First-principles data

With HSE06 hybrid DFT, we obtain for ordered Sc0.5In0.5N (space group P-4m2, No. 115) a theoretical energy band gap of 2.4 eV.
With GW (G₀W₀@PBEsol), we obtain for AlO4P (space group I-4, No. 82) (at 4 gigapascals) a theoretical energy band gap of 9.4 eV. Measurements on AlO4P (phase not stated) at ambient pressure find an optical gap of 8.1 eV.
With DFT (PBE), we obtain for ordered Mg0.5Cd0.5S (space group R3m, No. 160) a theoretical energy band gap of 1.9 eV.
Calculations on AsGaPSc (space group R3m, No. 160) with GW (G₀W₀@PBEsol) yield a theoretical energy band gap of 1.4 eV.
Calculations on Ti2AlN (space group P63/mmc) (+2.4% biaxial strain in the (0001) plane, other dimensions held) with DFT (PBEsol) yield a theoretical energy band gap of 0.0 eV. Experimentally, unstrained Ti2AlN (MAX phase, P63/mmc) has a band gap of 0 eV (a metal, no gap).
With PBE0@PBE, we obtain for hexagonal diamond Si a theoretical energy band gap of 1.6 eV. Measurements on it find a band gap of 1.2 eV (4-layer polytype, optical transmission).
Calculations on ordered Sc0.5Ga0.5N (space group P3m1, No. 156) (constrained to the ScInN2 lattice) with GW (G₀W₀@PBE) yield a theoretical energy band gap of 2.1 eV.
Calculations on AsB3N2 (space group I-4m2, No. 119) ((001) plane strained biaxially by -0.8%) with HSE06 hybrid DFT yield a theoretical energy band gap of 1.4 eV.
Calculations on AlPb3 (space group Pm-3m, No. 221) with rSCAN yield a theoretical energy band gap of 0.0 eV.
With DFT (PBEsol), we obtain for VZr2N3 (space group P-3m1) (remark: doubtful) a theoretical energy band gap of 0.0 eV.
With PBE0@PBE, we obtain for LuS2Tl (space group R-3m, No. 166) a theoretical energy band gap of 2.4 eV.
Calculations on antifluorite Na2S with HSE06@PBE yield a theoretical energy band gap of 3.5 eV.
Calculations on RuO2 (space group P42/mnm) (at 6 GPa) with optB88-vdW yield a theoretical energy band gap of 0.0 eV. In experiments on RuO2 (rutile, P42/mnm) at ambient pressure, the band gap is 0 eV (metallic, no gap).
Calculations on C2MoNZr2 (space group P3m1, No. 156) with DFT (PBE) yield a theoretical energy band gap of 0.0 eV.
With HSE06@PBE, we obtain for AlGa3P4 (space group I-42m) a theoretical energy band gap of 2.3 eV.
With WC, we obtain for LaO3Y (space group P3m1, No. 156) (at 1.5 gigapascals) a theoretical energy band gap of 4.0 eV.
Calculations on β-CSi (+1.6% strain applied along the [110] axis) with DFT (PBEsol) yield a theoretical energy band gap of 1.1 eV. Experiment gives unstrained CSi (3C, F-43m) a band gap of 2.36 eV (300 K).
Calculations on rocksalt FNa (+1% biaxial strain in (001), no Poisson relaxation) with GW (G₀W₀@PBE) yield a theoretical energy band gap of 10.4 eV. In experiments on unstrained FNa (Fm-3m), the band gap is 11.5 eV.
With r2SCAN meta-GGA, we obtain for InN4Ti3 (space group Pm-3m, No. 221) a theoretical energy band gap of 0.0 eV.
With GW (G₀W₀@LDA), we obtain for CsK2Sb (space group Fm-3m, No. 225) a theoretical energy band gap of 1.5 eV. In the lab, CsK2Sb (Fm-3m) shows a band gap of 1.0 eV (cubic, AlCu2Mn type, p-type).
With PBEsol0, we obtain for Al2PSb (space group P-4m2) (+1% uniaxial strain along [100]) a theoretical energy band gap of 1.8 eV.
With HSE06@PBE, we obtain for AlAsIn2P2 (space group I-4m2, No. 119) a theoretical energy band gap of 1.6 eV.
With DFT (PBEsol), we obtain for rocksalt CaS (space group Fm-3m, No. 225) (-1% strain applied along the [001] axis) a theoretical energy band gap of 2.1 eV. Measurements on unstrained CaS (NaCl type, Fm-3m) find a band gap of 4.43 eV (single crystal, 2 K, indirect, X conduction band to Γ valence band).
With optB86b-vdW, we obtain for vacancy-ordered double perovskite Cs2I6Te ((001) plane strained biaxially by +0.8%) a theoretical energy band gap of 1.2 eV. In the lab, unstrained Cs2I6Te (Fm-3m) shows a band gap of 1.5 eV (indirect).